Simulation summary

[DFT-PBEsol] K3Rh3TeSe5 (Cm): bulk modulus = 54 GPa
[AM05] tetragonal RhAg2Ga (P4/mmm, No. 123): density of states within about 0.2 eV of the Fermi level = 0.236 states/eV per atom, mean Fermi velocity = 6.473 10⁵ m/s
[BLYP] wurtzite MgTe: volume = 36.3 Å³ per atom; vs expt.: volume 33.00 Å³/atom (diffraction)
[SevenNet-l3i5 (machine-learned potential)] tetragonal CaAlSi (I41md, No. 109): elastic constant C44 = 25.41 GPa, Poisson's ratio (Hill average) = 0.297, longitudinal speed of sound in a polycrystal = 6.259 km/s, transverse speed of sound in a polycrystal = 3.360 km/s, elastic Debye temperature = 397.5 K
[DFT (LDA)] orthorhombic RbO2Cl (Cmcm, No. 63), biaxially strained by +1% in the (001) plane: lowest optical phonon at the zone centre (negative if imaginary) = 20.60 cm⁻¹, mean electronic relative permittivity = 2.811, long-wavelength refractive index (mean over directions) = 1.677
[hybrid DFT (HSE06)] hexagonal LaCo3Cu2 (P6/mmm, No. 191) (remark: doubtful: the average over energy may be far from the value at the Fermi level itself, and can even change the other way): density of states within about 0.4 eV of the Fermi level = 0.282 states/eV per atom
[MS2] tetragonal ZnCN2 (I-42d, No. 122): theoretical smallest direct gap = 3.970 eV
[r²SCAN+rVV10] trigonal ordered MgBe2S1.5Se1.5 (P3m1, No. 156): hole mass (harmonic mean over directions) = 0.563 m_e
[r²SCAN+D3(BJ)] AgGaSnO4 (I-4), on the lattice of AgScSnO4 (remark: without LO-TO splitting): highest zone-center phonon = 753 cm⁻¹
[hybrid DFT (HSE06)] tetragonal CaAu2P4 (I4/mmm, No. 139): volume = 20.9 Å³ per atom
[AM05] InMg (P4/mmm): formation energy = -0.12 eV per atom
[hybrid DFT (HSE06)] orthorhombic Co2TaAl3 (Cmmm, No. 65): volume = 13.3 Å³ per atom